* TiCoPtAl (space group P4mm): DFT-PBEsol (remark: doubtful) Drude plasma energy (along c) 2.481 eV, resistivity times mean free path, ρλ (along c) 32.17 10⁻¹⁶ Ω m²
* Ba<sub>2</sub>ZrTiO<sub>6</sub> (space group Fm-3m): DFT (r2SCAN) calculated smallest direct gap 2.806 eV
* Cd<sub>2</sub>MnS<sub>2</sub>Se (space group P3m1): SevenNet-l3i5 (machine-learned potential) (remark: not the ground state) elastic constant C44 10.37 GPa
* Hf<sub>6</sub>BSnSi (space group P-6): revPBE formation energy -0.47 eV/atom
* V<sub>3</sub>Re (space group P4/mmm), at the lattice parameters of Mo<sub>3</sub>Re: DFT (LDA) density of states within about 0.2 eV of the Fermi level 1.327 states/eV per atom, mean Fermi velocity 3.257 10⁵ m/s
* W2In2PC (space group Amm2): DFT-PBEsol density 10.66 g/cm³, mean distance to the nearest neighbour 2.421 Å, lattice constant a 3.021 Å, lattice constant b 2.997 Å, lattice constant c 22.04 Å, mean distance from the P site to its 2 nearest neighbours 2.369 Å
* Mg<sub>2</sub>SnGeO<sub>4</sub> (space group Cm): DFT-PBEsol formation energy -1.79 eV/atom
* In2GaAl3P6 (space group P-4m2), -2% biaxial strain in the (110) plane: DFT-PBE (remark: doubtful) electron effective mass 0.35 m_e
* WMo (space group Cmmm), ε_[001] = +1%, uniaxial: DFT-PBEsol (remark: without LO-TO splitting) highest zone-center phonon 246 cm-1
* RhPtCo<sub>3</sub>Al<sub>10</sub> (space group Pm): DFT-PBEsol lattice constant a 4.982 Å, lattice constant b 4.155 Å, lattice constant c 11.51 Å, density 5.300 g/cm³, mean distance to the nearest neighbour 2.439 Å, β of the conventional cell 101.7 °
* YNbO<sub>4</sub> (space group P-4m2): PBE0 calculated smallest direct gap 4.267 eV [experiment: YNbO4 (monoclinic fergusonite, C2/c): band gap = 4.56 eV (powder, 300 K, diffuse reflectance)]
* SrSc<sub>2</sub>ZrO<sub>6</sub> (space group P2<sub>1</sub>/c): DFT-PBEsol electron effective mass 1.24 m_e
* CrTa<sub>2</sub>CN<sub>2</sub> (space group Imm2): MACE-MPA-0 (machine-learned potential) formation energy -0.72 eV/atom
* NiSi<sub>2</sub> (space group Fm-3m), +2% isotropic strain within the (111) plane: SevenNet-l3i5 (machine-learned potential) volume 13.5 Å³/atom [experiment: unstrained NiSi2 (Fm-3m): volume = 13.17 Å³/atom (diffraction)]
* PtHgSeTe (space group P4/mmm): SCAN (remark: doubtful: it includes the strain energy of another functional's geometry) formation energy -0.04 eV/atom
* RbCuTiN<sub>2</sub> (space group P-4m2), uniaxially strained by +3% along [100], zero transverse strain: PET-MAD-S 1.6 (machine-learned potential) energy relative to the unstrained cell 6.824 meV/atom, uniaxial stress, positive in tension 4.396 GPa
* delta-Ni<sub>5</sub>Ga<sub>3</sub>, ε_[100] = +1%, uniaxial: DFT-PBE lattice constant a 6.845 Å, lattice constant b 7.522 Å, lattice constant c 3.735 Å, density 8.681 g/cm³, mean distance to the nearest neighbour 2.476 Å, shortest distance from Ga to its first shell of neighbours 2.422 Å [experiment: Ni5Ga3 (Cmmm): a = 6.72, b = 7.53, c = 3.77 Å (diffraction, on the paper's own axes)]
* Al<sub>3</sub>As<sub>2</sub>Sb (space group P3m1), -0.5% isotropic strain within the (0001) plane: DFT (LDA) calculated band gap 0.47 eV
* Ni<sub>2</sub>PI (space group Cm), +3.6% isotropic strain within the (001) plane: DFT-PBEsol density of states within about 0.2 eV of the Fermi level 0.699 states/eV per atom
* Sr<sub>2</sub>NbSnO<sub>6</sub> (space group C2/m): DFT-PBE mean distance from the Nb site to its 6 nearest neighbours 2.014 Å
* Cs<sub>2</sub>O (space group Pnnm): DFT (r2SCAN) energy relative to the R-3m structure 58.08 meV/atom
* TiCuSb (space group P6<sub>3</sub>/mmc): DFT (r2SCAN) density of states within about 0.2 eV of the Fermi level 1.112 states/eV per atom
* Ba2ZrPbO6 (space group P4/mmm): SevenNet-0 (machine-learned potential) shear modulus (Hill average) 69.15 GPa, Young's modulus (Hill average) 173.8 GPa, elastic constant C11 209.0 GPa, elastic constant C12 83.95 GPa, elastic constant C13 64.00 GPa, elastic constant C33 228.8 GPa
* Hf<sub>2</sub>NbTa<sub>2</sub>C<sub>5</sub> (space group Imm2): PET-OMAD-S (machine-learned potential) volume 11.4 Å³/atom
* Zr2Ta5C7 (space group C2/m), +1.6% uniaxial strain along [001], other dimensions held: DFT-PBEsol calculated band gap 0.00 eV
* WSeTe, sheet, -0.5% uniaxial strain along a shortest lattice vector: DFT-PBEsol energy relative to the unstrained cell 0.284 meV/atom, uniaxial stress, positive in tension -0.561 N/m
* Ge2As2Te5 (space group P-3m1), +1.5% biaxial strain in the (0001) plane: rev-vdW-DF2 volume 28.0 Å³/atom
* 4H-SiC (space group P6<sub>3</sub>mc), +1% isotropic strain within the (0001) plane: GFN1-xTB (tight binding) electron effective mass 0.54 m_e [experiment: unstrained SiC (4H, P63mc): electron mass = 0.36 m_e (conductivity)]
* ZrS<sub>2</sub> (space group Pca2<sub>1</sub>): PET-OMAD-S (machine-learned potential) bulk modulus 92 GPa [experiment: ZrS2 (P-3m1): bulk modulus = 32.7 GPa (powder, synchrotron XRD without pressure medium)]
* Li<sub>3</sub>SbO<sub>4</sub> (space group I4/mmm): SevenNet-0 (machine-learned potential) (remark: without LO-TO splitting) highest zone-center phonon 649 cm-1
* ZrTaNb<sub>4</sub>N<sub>6</sub> (space group C2/m), +2% isotropic strain within the (100) plane: DFT (r2SCAN) longest distance from Zr to its first shell of neighbours 2.271 Å, strain normal to the (100) plane -1.948 %
* MoSeTe (space group P-6m2), +3.6% isotropic strain within the (0001) plane: DFT (LDA) lowest optical phonon at the zone centre (negative if imaginary) 31.62 cm⁻¹